First-principles data

Ca2IrO4 (space group P4/mmm)
functional: DFT-r2SCAN
remark: doubtful: a missing or small moment may come from starting with too little spin, or none
formation enthalpy: -2.04 eV/atom

V2Mn3Co (space group R-3m)
functional: DFT (LDA)
remark: doubtful: it includes the strain energy of another functional's geometry
formation enthalpy: -0.14 eV/atom

Na2ZnSiS4 (space group Pc)
functional: DFT (LDA)
remark: doubtful: it includes the strain energy of another functional's geometry
formation enthalpy: -1.06 eV/atom

TaZr2Ru4Ge2Si2 (space group Immm)
functional: optB88-vdW
remark: doubtful: it includes the strain energy of another functional's geometry
formation enthalpy: -0.49 eV/atom

YTaO4 (space group Cmc21)
functional: revTPSS
remark: doubtful: it includes the strain energy of another functional's geometry
formation enthalpy: -3.17 eV/atom
experiment: YTaO4 (M' monoclinic, P2/c): formation enthalpy = -2067 kJ/mol (powder, 298 K, oxide melt solution calorimetry with literature oxide enthalpies)

Fe5In (space group Cmmm)
functional: DFT-PBEsol
formation enthalpy: 0.16 eV/atom

Ca2CrO4 (space group I4/mmm)
functional: DFT-PBEsol
formation enthalpy: -2.67 eV/atom

MnP-type palladium monosilicide (space group Pnma)
functional: rev-vdW-DF2
formation enthalpy: -0.53 eV/atom
experiment: formation enthalpy = -57.8 kJ/mol

C4H7BrINS2 (space group Cc)
functional: LAK
remark: doubtful: it includes the strain energy of another functional's geometry
formation enthalpy: -0.21 eV/atom

Sr3Mg2Ag2Bi4 (space group P-3m1)
functional: BLYP
remark: doubtful: it includes the strain energy of another functional's geometry
formation enthalpy: -0.68 eV/atom

VGaS2 (space group R-3m)
functional: AM05
remark: doubtful: it includes the strain energy of another functional's geometry
formation enthalpy: -0.68 eV/atom

Sc2In2Al3Sb7 (space group Cm)
functional: DFT-PBEsol
formation enthalpy: -0.18 eV/atom